Formula & Space group & observed & Method & Remark & Result \\
\hline
BaTi2SnO6 & #107 & - & r²SCAN & - & net magnetization 0.00 Bohr magnetons per atom \\
BaCrAs2 & #44 & - & PBE & - & mass density 5.73 g/cm^3; decomposition energy ΔE_d (compound minus competing phases) 58 meV/atom; cohesive energy (E_coh) 3.58 eV/atom; DOS at the Fermi level 0.67 per eV per atom \\
Ti3Cr3SiP2 & #189 & - & r²SCAN & - & net magnetization 0.59 Bohr magnetons per atom \\
CaCr3O4 & Pm-3n & - & r²SCAN & - & net magnetization 0.00 Bohr magnetons per atom \\
(NH4)2ReI6 & #225 & - & r2SCAN+rVV10 & - & mass density 4.66 g/cm^3; decomposition energy ΔE_d (compound minus competing phases) 10 meV/atom; cohesive energy (E_coh) 3.01 eV/atom \\
LiZn2InSe4 & #31 & - & G0W0 with the Wannier-Mott model (from r2SCAN) & - & lowest G₀W₀-BSE excitation energy at Q = 0 2.82 eV \\
HfSe2S3 & Cmcm & - & r2SCAN+rVV10 & - & E_f -0.83 eV/atom \\
ThMnCoSi2 & #139 & - & r²SCAN & - & site magnetic moment (max.) 3.50 Bohr magnetons; magnetization 0.11 T; Fermi-level spin polarization magnitude 12 %; energy change from FM to the most stable non-FM ordering -28.7 meV per magnetic atom \\
Cs3AuO & #194 & - & r2SCAN+rVV10 & - & E_f -0.87 eV/atom \\
Sr2Ag2C12Se3 & #143 & - & r2SCAN+rVV10 & - & mass density 4.47 g/cm^3; cohesive energy (E_coh) 6.30 eV/atom; DOS at the Fermi level 0.026 per eV per atom \\
VO & #194 & VO (Fm-3m): density 5.76 g/cm³ (288 to 298 K), cohesive energy 1195 kJ/mol (heats of formation) & r²SCAN & - & mass density 5.81 g/cm^3; cohesive energy (E_coh) 5.69 eV/atom \\
Mn(SeO3)2 & #14 & - & r²SCAN & - & net magnetization 0.00 Bohr magnetons per atom \\
FeAlO3 & R3c & - & HSE06 & - & calculated bandgap energy 3.85 eV \\
ZnAl2Te4 & #25 & - & r2SCAN+rVV10 & - & calculated minimum direct band gap 1.22 eV \\
K2CuTaSe4 & #70 & volume 28.92 Å³/atom (293 K, diffraction) & HSE06 & - & mean atomic volume 30.3 Å³/atom \\
Heusler Co2MnSb & - & - & r²SCAN & - & E_f -0.17 eV/atom \\
Rb2LiNbS4 & #70 & - & HSE06 & - & calculated bandgap energy 3.28 eV \\
K2ZnI4 & #4 & - & r2SCAN+rVV10 & - & mass density 3.88 g/cm^3; decomposition energy ΔE_d (compound minus competing phases) -13 meV/atom; cohesive energy (E_coh) 2.60 eV/atom \\
Ti2MoCo9 & #160 & - & r²SCAN & - & calculated bandgap energy 0.00 eV \\
MgMn3Te4 & #51 & - & a study of an altermagnet's splitting in HSE06 (with r2SCAN+rVV10's k-mesh correction) & from a coarse k-mesh & HSE06 mean altermagnetic band splitting 0.051 eV \\
Ca2Rh2As & #43 & - & r²SCAN & - & G 33 GPa; elastic modulus 86 GPa \\
RbRh(SO4)2 & #12 & - & r2SCAN+rVV10 & - & mass density 3.85 g/cm^3; decomposition energy ΔE_d (compound minus competing phases) -36 meV/atom; cohesive energy (E_coh) 4.50 eV/atom \\
BaHAt & Pnma & - & G0W0@r2SCAN (with r2SCAN's spin-orbit coupling added) & - & calculated direct bandgap E_g,dir (G0W0 with SOC) 4.74 eV; lowest direct bandgap relative to the fundamental bandgap (one-shot GW with spin-orbit interaction) 0.38 eV \\
Cs2PtCr2S4 & #69 & - & PBE & - & mass density 4.55 g/cm^3; decomposition energy ΔE_d (compound minus competing phases) 40 meV/atom; cohesive energy (E_coh) 3.85 eV/atom \\